Simulation summary

compound	symmetry	system	method	remark	volume [Å³/atom]	experimental value
CdZn3STe3	R3m	-	MS0	-	27.6	-
MnZnSi	P4/nmm	-	r²SCAN	not the ground state	13.8	-
InGaSc4N6	Cm	-	r²SCAN	-	13.3	-
B19 TiAu	-	-	MACE-MPA-0 (machine-learned potential)	-	17.0	TiAu (Pm-3m): volume 17.23 Å³/atom (diffraction)
LiTaO2	P6_3/mmc	-	r²SCAN	-	9.5	-
TiTa2W3	P4/mmm	-	r2SCAN+SOC	-	16.5	-
K2TeBr4I2	I4/m	-	r²SCAN	-	37.4	-
TiNb6Ga	Amm2	-	PET-OMat-S (machine-learned potential)	-	17.8	-
Au3InSb2	I4/mmm	-	PBEsol	-	22.5	-
NaTaSe2	P-6m2	-	optB88-vdW	-	20.8	-
AgMg2AlS4	I-42m	-	r²SCAN	-	22.0	-
thiogallate-type cadmium aluminum selenide	-	-	SOGGA	-	24.9	volume 25.20 Å³/atom (diffraction)
WNi2Cu	P4/mmm	-	r2SCAN+rVV10	-	11.9	-
Ti2TaVC4	P2/m	-	r²SCAN	-	10.1	-
Mg2HgZn3Te6	P3m1	-	r2SCAN+rVV10	-	30.9	-
titanium orthosilicate	Cmmm	-	rigid-ion Morse (force field)	-	9.4	-
In2Ga4PAs5	Pmm2	-2.4% uniaxial strain along [001]	SevenNet-l3i5+D3(BJ) (machine-learned potential)	-	24.0	-
LiAgGa2S4	I-42m	under biaxial strain of +2.4% in the (001) plane	SevenNet-l3i5 (machine-learned potential)	-	21.5	-
FePb	P6/mmm	-	HSE06	-	21.5	-
K2NaLuF6	I4/m	-	PBEsol	-	16.0	-
MgV2Cl6	C2/m	-	rVV10	not the ground state	21.9	-
silver tetrathiophosphate	P-43m	under biaxial strain of +0.5% in the (111) plane	r²SCAN	-	21.9	unstrained Ag3PS4 (Pmn21): volume 21.32 Å³/atom (diffraction)
Mg3Mn3Se4Te2	P3m1	-	r²SCAN	not the ground state	28.2	-
HfVZnGa	F222	-	PET-OMat-S (machine-learned potential)	-	16.0	-
Cu2Ga3	P-3m1	[0001] axis strained uniaxially by +2.25%	PBEsol	-	15.0	-
Mg4RhPd	P4/mmm	-	r²SCAN	-	17.3	-
Zn2HgAsI3	Pm	-	BEEF-vdW	-	37.6	-
AgNaSn2I6	R3	-	WC	-	36.8	-
Cu2ScInS3Te	P1	-	HISS	-	23.1	-
HgO2	Pa-3	-	HSE06	-	13.6	HgO2 (Pbca): volume 14.62 Å³/atom (diffraction)
BaIn2TeSe3	C2	-	PET-OMat-S+D3(BJ) (machine-learned potential)	-	32.4	-
LuZr3N4	Pm-3m	-	WC	-	12.0	-